Mg4CuIn in I422, (100) surface
functional: r2SCAN
surface formation energy: 0.7 J/m^2

Er₃RhZn₂ in P3̄m1, no. 164
functional: r2SCAN with the coupling to phonons
r2SCAN electronic specific heat coefficient γ, including any spin-orbit correction: 10.74 mJ/(mol K²)

CaAl2Si2-type BaCd₂As₂
functional: evGW0
theoretical electronic band gap: 1.0 eV
experimental value: band gap 0.73 eV (powder, photoluminescence)

trirutile Cr₂WO₆, temperature: 300, grain: 50, mass of: W, mass: 52.0
functional: Boltzmann equation in r2SCAN+U, with W's mass set to 52
r2SCAN+U BTE mode-averaged phonon linewidth normalized by frequency at room temperature with mass substitution on one element: 0.86 %
fraction of κL due to wave-like tunneling at room temperature from the r2SCAN+U Boltzmann transport equation with one element's atomic mass altered: 1.38 %
four-phonon scattering fraction for heat-carrying phonons at room temperature (BTE, r2SCAN+U, one element's mass changed): 2.6 %
mean free path Λ50 at which the normalised cumulative κ_lat reaches 0.5 (r²SCAN+U BTE, one element's mass modified, T = 300 K): 82.4 nm